Calculated properties

| formula | space group | experiment | method | result |
|---|---|---|---|---|
| SrOsO4 | Pbcm | - | r2SCAN | largest on-site spin moment (sphere-integrated) 0.65 Bohr magnetons; mean spin splitting ⟨ΔEs⟩ of the filled bands (topmost 1 eV) 0.018 eV; avg. spin splitting (CBM to CBM + 1 eV) 0.009 eV; max. current spin polarization P_max 8 %; altermagnetic stabilisation energy, min E_other − min EAM 10 meV per magnetic atom |
| BaNi(CO3)2 | R-3 | - | r2SCAN+U | largest on-site spin moment (sphere-integrated) 1.74 Bohr magnetons |
| CaCuF4 | Cmc21 | - | r2SCAN+U | largest on-site spin moment (sphere-integrated) 0.80 Bohr magnetons; altermagnetic stabilisation energy, min E_other − min EAM -17 meV per magnetic atom |
| Sr2Ag(PO4)2 | C2/m | - | r2SCAN | largest on-site spin moment (sphere-integrated) 0.44 Bohr magnetons |
| Bi2MnSe4 | Fd-3m | Bi2MnSe4 (C2/m): ordered moment 3.45 μB (single crystal, for Mn, 4.2 K, single-crystal neutron diffraction) | r2SCAN+rVV10 | largest on-site spin moment (sphere-integrated) 4.26 Bohr magnetons |
| CaMnCuGe2 | I-4m2 | - | r2SCAN | largest on-site spin moment (sphere-integrated) 3.69 Bohr magnetons |
| Rb2MoCl6 | R-3m | - | r2SCAN+U+rVV10 | largest on-site spin moment (sphere-integrated) 1.44 Bohr magnetons |
| Cr3RhIr2 | Imma | - | r2SCAN | largest on-site spin moment (sphere-integrated) 2.74 Bohr magnetons; altermagnetic stabilisation energy, min E_other − min EAM -101 meV per magnetic atom |
| VTe4 | P4/mcc | - | r2SCAN+rVV10 | largest on-site spin moment (sphere-integrated) 1.83 Bohr magnetons |
| Mn4Pd5Pt4 | I4/m | - | r2SCAN | largest on-site spin moment (sphere-integrated) 4.09 Bohr magnetons; altermagnetic stabilisation energy, min E_other − min EAM -58 meV per magnetic atom |
| Cs2NpAt6 | Fm-3m | - | r2SCAN+rVV10 | largest on-site spin moment (sphere-integrated) 3.25 Bohr magnetons |
| Sr2CePuN4 | P2/m | - | r2SCAN | largest on-site spin moment (sphere-integrated) 3.71 Bohr magnetons |
| Tl2ReBr6 | Fm-3m | - | r2SCAN+rVV10 | largest on-site spin moment (sphere-integrated) 1.92 Bohr magnetons |
| Sc2Fe3Si | R-3m | - | r2SCAN | largest on-site spin moment (sphere-integrated) 2.35 Bohr magnetons |
| V2IrGa | Immm | - | r2SCAN | largest on-site spin moment (sphere-integrated) 1.04 Bohr magnetons |
| AmSe2I2 | P-1 | - | r2SCAN+rVV10 | largest on-site spin moment (sphere-integrated) 5.96 Bohr magnetons |
| SrBi2IrO6 | P21/c | - | r2SCAN | largest on-site spin moment (sphere-integrated) 0.46 Bohr magnetons; altermagnetic stabilisation energy, min E_other − min EAM -4.2 meV per magnetic atom |
| LiGdO2 | Pnma | - | r2SCAN | largest on-site spin moment (sphere-integrated) 6.83 Bohr magnetons; altermagnetic stabilisation energy, min E_other − min EAM -2.2 meV per magnetic atom |
| RbYMnTe3 | Cmcm | - | r2SCAN+rVV10 | largest on-site spin moment (sphere-integrated) 4.25 Bohr magnetons |
| Mg2InTi3S8 | R-3m | - | r2SCAN | largest on-site spin moment (sphere-integrated) 0.77 Bohr magnetons |
| Co3NiP2 | Pmc21 | - | r2SCAN | largest on-site spin moment (sphere-integrated) 1.24 Bohr magnetons; altermagnetic stabilisation energy, min E_other − min EAM -32 meV per magnetic atom |
| Li3MnSiO4(CO3) | P21/m | - | r2SCAN+U | largest on-site spin moment (sphere-integrated) 3.32 Bohr magnetons |
| LaMnPt2 | R-3m | - | r2SCAN | largest on-site spin moment (sphere-integrated) 4.01 Bohr magnetons |
| BaAgZnF7 | P21/c | - | r2SCAN | largest on-site spin moment (sphere-integrated) 0.94 Bohr magnetons; altermagnetic stabilisation energy, min E_other − min EAM -5.3 meV per magnetic atom |